Calculated properties

Compound, Symmetry, System, Method, Remark, Result, measured
mullite-type Bi₂Ga₄O₉, -, -, r2SCAN meta-GGA, -, elongation of the Wulff shape 1.15; flatness of the Wulff construction 1.18; mean specific surface energy of the Wulff polyhedron 0.998 J m-2; formation energy E_f of 5 nm NPs -1.734 eV/atom; Wulff shape sphericity Ψ 0.91, -
ZnAlPSe, No. 160, -, HSE06+D3, -, V/N 21 Å³ per atom, -
MnSiF₆, No. 148, -, HSE06 hybrid DFT, -, calculated Eg^dir 6.89 eV, -
MgPd2Au, Fm-3m, (331) surface, r2SCAN meta-GGA, perhaps lowered by a distortion, surface energy γ 1.3 J m-2, -
V5Sb4, I4/m, no spin, r2SCAN meta-GGA, -, V/N 19 Å³ per atom, -
Zn₃Mo₂O₉, No. 11, -, HSE06 hybrid DFT, without LO-TO splitting, maximum zone-center phonon frequency (no LO-TO splitting) 1010 cm-1, -
LiSnN, No. 186, -, r²SCAN+rVV10, -, shear modulus 29 GPa; modulus of elasticity 75 GPa, -
Cu₂MgO₄, No. 88, neutral O monovacancy (VO), r2SCAN meta-GGA, -, vacancy-induced change in total magnetic moment 0.00 μ_B, -
alpha-Ta5Si3, I4/mcm, (101) surface, r2SCAN meta-GGA, -, vacuum work function 4.1 eV, -
(110)-oriented Fe₅Al₃B₂ surface, No. 127, -, RPBE, -, energy of nitrogen adsorption with the revised Perdew–Burke–Ernzerhof (RPBE) functional -1.49 eV, -
Hf₄BN₃, No. 221, -, DFT (PBEsol), -, V/N 12 Å³ per atom, -
SrRu₂B₂, No. 139, -, HSE06 hybrid DFT, -, calculated electronic band gap 0.0 eV, -
Ti4TaIr, C2/m, (310) surface, r2SCAN meta-GGA, -, surface energy γ 2.2 J m-2, -
ErBiTe3, R3m, (11-20) surface, the study of adsorption in HSE06+D4 (starting from r²SCAN+rVV10's structures), -, E_ads of CO (HSE06+D4) -0.75 eV, -
(211)-oriented antiperovskite La₃AlC surface, -, -, r²SCAN+rVV10, -, surface energy γ 1.0 J m-2, -
Ca₆HfO₈, No. 225, Ca monovacancy (VCa), "r²SCAN, against HSE06's band edges", -, depth ΔE of the deepest defect level from the closer of Ec and Ev 1.63 eV, -
Ti₈MnCu₃, No. 123, -, r2SCAN meta-GGA, -, K0 119 GPa, -
Y₄Bi₈Ta₃WO₂₈, No. 10, -, r2SCAN meta-GGA, -, heat of formation -2.4 eV/atom, -
BaMg₂Sb₂, No. 164, -, r2SCAN meta-GGA, -, calculated electronic band gap 1.2 eV, -
LiMgPdSn, F-43m, -, RPBE, -, relative adsorption energy Ead(C) − Ead(CH₃) at the RPBE level 3.01 eV, -
SiP₂O₇, No. 176, -, r2SCAN meta-GGA, -, total magnetic moment per atom 0.0 μ_B/atom, -
(001)-oriented Hf₂Se surface, No. 129, -, r²SCAN+rVV10, -, surface energy γ 0.4 J m-2, -
pyrochlore Bi₂Sn₂O₇, No. 227, -, HSE06 hybrid DFT, -, "HSE06 Fermi surface complexity factor for electrons 0.9; HSE06 conduction-band effective mass in the light-mass direction 0.48 mₑ; me* (HSE06, heaviest direction) 0.48 mₑ; minimum same-k energy spacing from the lowest conduction band to the next near the conduction band minimum in HSE06 0.32 eV; assured HSE06 conduction-band complexity factor 0.9; assured HSE06 electron DOS effective mass 0.46 mₑ", -
GaN, -, Fe interstitial (Feᵢ), r2SCAN meta-GGA, -, binding energy of a single interstitial Fe atom -6.24 eV; volume occupied by a single inserted Fe atom 16.1 Å^3; change in total magnetic moment of the cell on adding one Fe atom 2.07 μ_B, -
KGd(CO₃)₂, No. 15, -, r2SCAN meta-GGA, -, density 3.94 g/cm3; energy relative to competing phases -37 meV atom⁻¹; cohesive energy 6.01 eV/atom, -
YInSe₃, No. 160, -, r2SCAN meta-GGA, -, V/N 29 Å³ per atom, -
Cu₃WO₆, No. 205, -, r2SCAN meta-GGA, -, V/N 12 Å³ per atom, volume = 11.75 Å³/atom (diffraction)
(111)-oriented Hg₃Tl surface, No. 221, -, r2SCAN meta-GGA, -, non-dissociative H₂O adsorption energy with the r2SCAN functional -0.20 eV, -
Nb3Si2, P4/mbm, (211) surface, r2SCAN meta-GGA, "on (211), with the saddle 0.75 eV below the gas", kinetic barrier to dissociative adsorption of H₂O gas with the r2SCAN meta-GGA 0.00 eV, -
MgSnP₂, No. 122, -, r²SCAN+rVV10, -, total magnetic moment per atom 0.0 μ_B/atom, -
CuPdAsSe₂, No. 36, -, r²SCANh, -, calculated electronic band gap 0.0 eV, -
SrCu₂O₂, No. 141, -, r2SCAN meta-GGA, -, density 5.61 g/cm3; energy relative to competing phases 28 meV atom⁻¹; cohesive energy 4.57 eV/atom, "density = 5.51 g/cm³ (single crystal, direct density measurement)"